First-principles data

According to PET-OMat-S (machine-learned potential), zinc-blende AlAs (F-43m) (-0.5% uniaxial strain along [111]) has an atomic volume of 23.5 Å³/atom. In the lab, unstrained AlAs (F-43m) shows a volume of 22.67 Å³/atom (diffraction).
At the PET-OMAD-S (machine-learned potential) level, Pt2Mo-type VNi2 (Immm) shows an atomic volume of 11.0 Å³/atom. Experimentally, VNi2 (Immm) has a volume of 11.57 Å³/atom (diffraction).
According to DFT-PBE, SrC2-I has a calculated minimum direct band gap of 2.454 eV.
According to DFT-r2SCAN, AlB2-type MgB2 (P6/mmm) (-2.4% biaxial strain in the (11-20) plane) has an atomic volume of 9.1 Å³/atom. As measured, unstrained MgB2 (P6/mmm) has a volume of 9.68 Å³/atom (diffraction).